First-principles data

| compound | space group | case | measured | functional | remark | highest optical phonon frequency at Γ [1/cm] |
|---|---|---|---|---|---|---|
| CuInSiTe4 | I-4, no. 82 | - | - | r2SCAN | without LO-TO splitting | 349 |
| AlYO3 | R-3, no. 148 | - | - | PBEsol | without LO-TO splitting | 671 |
| SnBr2 | C2/m, no. 12 | 2 GPa | - | r2SCAN+rVV10 | without LO-TO splitting | 169 |
| stannite-type Cu2MnSnS4 | - | biaxially strained by +1.5% in the (110) plane, cell otherwise fixed | - | r2SCAN | without LO-TO splitting | 329 |
| In3AlP3Sb | Pmm2 | on the lattice of In3AlAs3Sb | - | PBEsol | without LO-TO splitting | 341 |
| KTlInNbTe4 | I222 | - | - | PBEsol | without LO-TO splitting | 265 |
| WPt3 | Pm-3m | - | - | PBEsol | without LO-TO splitting | 162 |
| PbRuTeO6 | P312 | - | - | vdW-DF2 | without LO-TO splitting | 591 |
| MoV2S6 | R-3, no. 148 | - | - | r2SCAN+rVV10 | without LO-TO splitting | 446 |
| TaSiC2 | P63mc | - | - | PET-OMAD-S (machine-learned potential) | without LO-TO splitting | 742 |
| 1T-HfS2 | P-3m1 | at 2 GPa | HfS2 (P-3m1) at ambient pressure: highest zone-centre phonon = 338 cm⁻¹ (Raman at room temperature) | optB88-vdW | without LO-TO splitting | 342 |
| TiMoSSe3 | P3m1, no. 156 | (0001) plane strained biaxially by +1.6% | - | r2SCAN+D3(BJ) | without LO-TO splitting | 377 |
| ZrNbAs | I4/mmm, no. 139 | constrained to the ZrNbSb lattice | - | PET-OMat-S (machine-learned potential) | without LO-TO splitting | 204 |
| Sn3Si2 | I41/amd, no. 141 | - | - | optB88-vdW | without LO-TO splitting | 361 |
| Al2AsSb | Pmn21, no. 31 | 6 GPa | - | r2SCAN | without LO-TO splitting | 395 |
| CaZnO2 | P3121, no. 152 | - | - | MACE-MPA-0 (machine-learned potential) | without LO-TO splitting | 558 |
| Ti2VC2Si | P-6m2, no. 187 | - | - | PBEsol | without LO-TO splitting | 690 |
| CoNiSn2 | P-3m1, no. 164 | - | - | PET-OMat-S (machine-learned potential) | without LO-TO splitting | 222 |
| RuSn2 | I4/mcm, no. 140 | (100) plane strained biaxially by -0.8% | - | HSE06 | without LO-TO splitting | 246 |
| GaB2NAs2 | P3m1, no. 156 | 3 GPa | - | PBEsol | without LO-TO splitting | 923 |
| SrBi2SnO6 | R3, no. 146 | 4 GPa | - | r2SCAN+D3(BJ) | without LO-TO splitting | 620 |
| Y4AuZn | P4/mmm, no. 123 | - | - | r2SCAN | without LO-TO splitting | 143 |
| VMo | P4/nmm, no. 129 | - | - | PBEsol | without LO-TO splitting | 325 |
| HfTi2N | Cmmm | - | - | HSE06 | without LO-TO splitting | 655 |